[PBEsol] NaBiTiSnO6 (R3), -1% uniaxial strain along [11-20]: electron effective mass = 0.74 m0
[PET-OMat-S (machine-learned potential)] Zr3SnO8 (R-3): average volume per atom = 11.8 Å^3/atom
[PBE] MgZnCl4 (magnesium zinc chloride) (I41/amd): heat of formation = -1.10 eV/atom
[PBE] bromellite (BeO): average volume per atom = 7.0 Å^3/atom [observed: volume = 6.90 Å³/atom (diffraction)]
[PBEsol] PdNiGe2 (palladium nickel germanide) (P21/m), +1.5% equibiaxial strain in (010): average volume per atom = 14.6 Å^3/atom
[WC] Pb3ZrO5 (lead zirconium oxide) (I4/mcm): electron effective mass = 0.87 m0
[PBE] Mn-Co-Ni compound MnCoNi6 (Pmm2), +4.5% [001] uniaxial strain: average volume per atom = 11.4 Å^3/atom
[MACE-MPA-0 (machine-learned potential)] TaNbP2 (tantalum niobium phosphide) (Imm2), +1% strain along [100], no Poisson relaxation: total energy per atom referenced to zero strain = 1.823 meV atom⁻¹, tension-positive uniaxial stress = 3.717 GPa
[SevenNet-l3i5 (machine-learned potential)] orthorhombic LaLuO3, -3% [010] uniaxial strain: total energy per atom referenced to zero strain = 6.841 meV atom⁻¹, tension-positive uniaxial stress = -5.072 GPa
[HSE06@PBE] HfZrO4 (hafnium zirconium oxide) (Pmmn), +1% equibiaxial strain in (001): calculated band-gap energy = 6.08 eV
[PBEsol] FePb2TaO6 (iron lead tantalum oxide) (Pmna) (remark: not the ground state): calculated band-gap energy = 0.00 eV
[PET-OMAD-S (machine-learned potential)] WMo5N6 (tungsten molybdenum nitride) (C2/m), +1% [010] uniaxial strain: average volume per atom = 9.8 Å^3/atom
[TPSS] Na-Pt-Al compound NaPt3Al (P6/mmm), +2% [0001] uniaxial strain: electronic density of states near the Fermi level (within about 0.2 eV) = 0.337 states/eV per atom
[PBEsol] VNbO4 (Cmmm): unit-cell parameter a = 6.571 Å, b lattice parameter = 6.665 Å, c-axis lattice parameter = 2.951 Å, mass per unit volume = 5.342 g cm⁻³, mean nearest-neighbor separation = 1.970 Å, minimum first-shell coordination distance d_min of V = 1.960 Å
[WC] HfTi2NbO8 (hafnium titanium niobium oxide) (Imm2): calculated band-gap energy = 0.00 eV
[PBEsol] Sn3Ge (tin germanide) (C2/c), -1.2% equibiaxial strain in (001): unit-cell parameter a = 6.162 Å, b lattice parameter = 15.82 Å, c-axis lattice parameter = 4.287 Å, mass per unit volume = 7.272 g cm⁻³, mean nearest-neighbor separation = 2.853 Å, minimum first-shell coordination distance d_min of Ge = 2.685 Å